| crystal | symmetry | system | theory | mean atomic volume [Å3/atom] | experimental value |
|---|---|---|---|---|---|
| SrFeO2 | P4/mmm | +1.6% biaxial strain in the (001) plane | WC | 13.2 | unstrained SrFeO2 (P4/mmm): volume = 13.84 Å³/atom (diffraction) |
| Ca2ScNbO6 | P4/mmm | at 4.5 GPa | PBEsol | 12.4 | - |
| cobalt palladium boride CoPd₃B₂ | Fmm2 | - | PBE | 11.2 | - |
| HgZnSTe | P3m1 | - | Stillinger-Weber (force field) | 26.0 | - |